crystal; symmetry; system; measured; method; remark; cell volume per atom [A^3/atom]
GeNb4Sn3Zr4; Amm2; -; -; PET-OMat-S (machine-learned potential); -; 20.8
AlAu6Pd; I4/mmm; -; -; TM; -; 16.4
TiO2 (titania); P3_221; -; TiO2 (P42/mnm): volume 10.41 Å³/atom (diffraction); PET-OMat-S+D3(BJ) (machine-learned potential); -; 17.2
BCd; R-3m; -; -; GGA-PBEsol; -; 13.3
BCoNY; P4/nmm; -; -; GGA-PBEsol; -; 11.0
AuCs2GaH6; Cm; -; -; GGA-PBEsol; -; 18.7
Ca6S3SeTe2; C2; -; -; GGA-PBEsol; -; 25.7
CaAg2SiSeS3; P1; -; -; LDA; doubtful: it relaxed to a cell whose proportions differ from the given one's by over 8%; 20.5
Be2HgMgSe4; I-4; -; -; r²SCAN; -; 21.8
MgSiO3 (magnesium metasilicate); C2/m; +0.8% biaxial strain in the (001) plane; unstrained MgSiO3 (Pbca): volume 10.39 Å³/atom (diffraction); PET-OMAD-S+D3(BJ) (machine-learned potential); -; 10.0
GaO6Sc3; P-3m1; -; -; SevenNet-l3i5 (machine-learned potential); -; 12.3
AgTi5; P-6m2; -; -; WC; -; 16.7
Ba2O6PdTi; Fm-3m; -; -; r²SCAN; -; 12.9
chalcopyrite silver aluminum disulfide; -; -1% uniaxial strain along [001]; unstrained AgAlS2 (I-42d): volume 20.80 Å³/atom (diffraction); r²SCAN; -; 21.2
In4GaP5; I-4; -; -; HSE; -; 24.5
D022 VAl3; I4/mmm; +1% biaxial strain in the (110) plane; -; HSE; -; 14.6